DFT results

rhombohedral Sc<sub>3</sub>BiO<sub>6</sub> (No. 148), ordered R3 structure with 12% unlike-atom pairs by LAK (remark: doubtful: it includes the strain energy of another functional's geometry) → formation enthalpy -3.17 eV/atom
rhombohedral YGaN<sub>2</sub> (No. 166) by PBEsol (remark: without LO-TO splitting) → ω<sub>max</sub>(Γ) 585 1/cm
orthorhombic barium titanate (BaTiO<sub>3</sub>) (No. 38), (100) in-plane biaxial strain of +1.2% by rigid-ion Morse (force field) (remark: doubtful) → lowest zone-center optical phonon frequency (negative if imaginary) 188.6 1/cm
alpha-titanium by r2SCAN (remark: without LO-TO splitting) → ω<sub>max</sub>(Γ) 171 1/cm
hexagonal Mo<sub>2</sub>SeTe<sub>3</sub> (No. 187) by rev-vdW-DF2 → harmonic mean of the directional hole effective masses 1.483 m₀
rhombohedral ScBi<sub>2</sub>AlO<sub>6</sub> (No. 146), at the lattice parameters of ScBi<sub>2</sub>FeO<sub>6</sub> by PBE → calculated direct band gap 3.133 eV
cubic perovskite lead metastannate by GW (G0W0 from PBE) → calculated band gap 2.57 eV [measured: PbSnO3 (Fd-3m): band gap 2.8 eV (powder, UV-vis diffuse reflectance)]
P2Se3 (P21/c) by PBE+D3(BJ) → average volume per atom 23.3 Å3/atom
rhombohedral ZrSi<sub>4</sub>C<sub>5</sub> (No. 160) by SevenNet-l3i5+D3(BJ) (machine-learned potential) → lowest zone-center optical phonon frequency (negative if imaginary) 59.53 1/cm
rhombohedral Zn<sub>5</sub>Se<sub>2</sub>Te<sub>3</sub> (No. 160) by PBE → harmonic mean of the directional hole effective masses 0.187 m₀
tetragonal FeCoNi<sub>2</sub> (No. 119) by MACE-MPA-0 (machine-learned potential) → average volume per atom 11.2 Å3/atom
rhombohedral AlAg (No. 166) by PET-OMat-S (machine-learned potential) → average volume per atom 16.9 Å3/atom
orthorhombic YSc<sub>4</sub>GaN<sub>6</sub> (No. 65) by r2SCAN+rVV10 → effective mass of electrons 0.29 m₀
B20 CoSi (P213), +1.6% biaxial strain in the (111) plane by B3LYP (remark: doubtful: the step to a band edge, which was taken from another method's bands, may not hold here) → calculated band gap 0.58 eV
rock salt indium nitride by BLYP → formation enthalpy 0.46 eV/atom [measured: InN (wurtzite, P63mc): formation enthalpy -17.6 kJ/mol (298 K)]
hexagonal CoNi<sub>4</sub>Cu<sub>5</sub> (No. 187) by PBEsol (remark: doubtful) → average volume per atom 10.8 Å3/atom